Calculated properties

| crystal | symmetry | system | method | remark | result | experiment |
|---|---|---|---|---|---|---|
| Ti2N2O | Cmc21 | +2% uniaxial strain along [100], other dimensions held | PBEsol | doubtful | hole conductivity effective mass (directional harmonic mean) 1.804 mₑ | - |
| N₂SeTh₂ | I4/mmm | - | PBEsol | - | hole conductivity effective mass (directional harmonic mean) 0.394 mₑ; Voigt–Reuss–Hill shear modulus 28.32 GPa; Hill Young's modulus EH 76.70 GPa; elastic stiffness constant C11 208.0 GPa; elastic stiffness constant C12 58.89 GPa | - |
| Ge₄Ni₃Pt | Cmmm | - | LAK | - | density of states within about 0.2 eV of the Fermi energy 0.432 states/eV per atom | - |
| Co₂Cu₄PdPt | P4mm | - | PBE | - | volume 13 A^3/atom | - |
| C₂SiTa | R3m | -0.8% uniaxial strain along [1-100] | r2SCAN | - | volume 12 A^3/atom | - |
| zinc-blende indium nitride | - | - | PBE+D3(BJ) | - | volume 16 A^3/atom | InN (P63mc): volume 15.39 Å³/atom (diffraction) |
| rhombohedral yttrium oxyfluoride | R-3m | -1.2% biaxial strain in the (0001) plane | PBEsol | - | hole conductivity effective mass (directional harmonic mean) 2.828 mₑ; strain energy 3.821 meV atom⁻¹; average in-plane stress (tensile positive) -3.146 GPa | - |
| SnPtS4 | P2/m | -2.25% biaxial strain in the (001) plane, other dimensions held | PBE+D3(BJ) | - | wavenumber of the lowest-lying optical phonon at the Brillouin zone centre (negative if imaginary) 103.1 cm⁻¹ | - |
| LuOs₂Si₂ | I4/mmm | - | PET-OMat-S (machine-learned potential) | - | volume 17 A^3/atom | - |
| BaBr₂Na₄S₂ | P4/mmm | - | HSE06@PBE | - | calculated band gap Eg 3.1 eV | - |
| CdPbSe₂ | R-3m | - | PBE | - | hole conductivity effective mass (directional harmonic mean) 0.446 mₑ | - |
| CuSe (copper(II) selenide) | Pmmn | - | rVV10 | doubtful: it includes the strain energy of another functional's geometry | formation energy 0.0 eV/atom | CuSe (α, P63/mmc): formation enthalpy -39.5 kJ/mol (298 K) |
| O₃Sn₂Zn | P4/nmm | - | rev-vdW-DF2 | - | formation energy -1.4 eV/atom | - |
| BrI₂PbRb | P4/mmm | at 1 GPa | LDA | - | CBM effective mass 0.15 mₑ | - |
| AgLiTa2O6 | Cmmm | - | MACE-MPA-0+D3(BJ) (machine-learned potential) | without LO-TO splitting | top zone-centre optical mode 882 cm⁻¹ | - |
| TiN (titanium nitride) | - | -1% biaxial strain in the (001) plane | MEAM (force field) | - | volume 9 A^3/atom | unstrained TiN (Fm-3m): volume 9.51 Å³/atom (diffraction) |